Simulation summary

Q: What does r²SCAN+rVV10 give for alpha-Bi2O2(SeO3)?
A: The nearest neighbours (Se–O) is 1.70 Å and the nearest neighbours (Bi–O) is 2.06 Å.

In experiments on NiSe2 (Pa-3), the formation enthalpy is -109 kJ/mol (give or take 0.044, at 298 K).
Task: estimate the r²SCAN+rVV10 result for NiSe2 (P-3m1).
Answer: formation energy -0.34 eV/atom